Simulation summary

Ni4SeO3 in I-42m | r2SCAN | volume 11.7 Å^3/atom
YPd in Cmcm, no. 63 | optB88-vdW | volume 22.4 Å^3/atom
CsKRb2Te2 in P-3m1, no. 164 | PBEsol+D3(BJ) | volume 37.9 Å^3/atom
orthorhombic LaScO3, +0.8% equibiaxial strain in (001) | SCAN+rVV10 | volume 13.3 Å^3/atom [measured: unstrained LaScO3 (Pnma): volume 13.31 Å³/atom (diffraction)]
TaTiN2 in Cmc21, no. 36 | HSEsol | volume 9.9 Å^3/atom
TiCoAl2 in Cmmm, no. 65 | r2SCAN | volume 13.6 Å^3/atom
RhCu4 in I4/m | PBEsol | volume 11.9 Å^3/atom
Rb2Cd2F4BrCl in I4mm | vdW-DF3-opt2 | volume 23.6 Å^3/atom
BaAsO3 in R3m, no. 160 | r2SCAN | volume 17.8 Å^3/atom
MgHfAu2Si2 in P-6m2, no. 187 | MACE-MPA-0 (machine-learned potential) | volume 17.5 Å^3/atom
Ti4CoPd in P4/mmm, no. 123 | HSE06 | volume 15.3 Å^3/atom
GeSiC2 in P-4m2, at 4 GPa | PET-OMAD-S (machine-learned potential) | volume 10.9 Å^3/atom